Crystal & Space group & observed & Theory & Mean atomic volume [Å^3/atom] \\
\hline
In$_{3}$GaSe$_{2}$S$_{2}$ & Cm, #8 & - & rev-vdW-DF2 & 24.6 \\
CdHgOSe & Pca2$_{1}$, #29 & - & MACE-MPA-0 (machine-learned potential) & 22.6 \\
Cu$_{2}$ZnSiO$_{4}$ & C2/m, #12 & - & r2SCAN & 10.3 \\
Ca2Pb3As3O12Cl & P63/m & volume 15.23 Å³/atom (diffraction) & PBEsol & 15.2 \\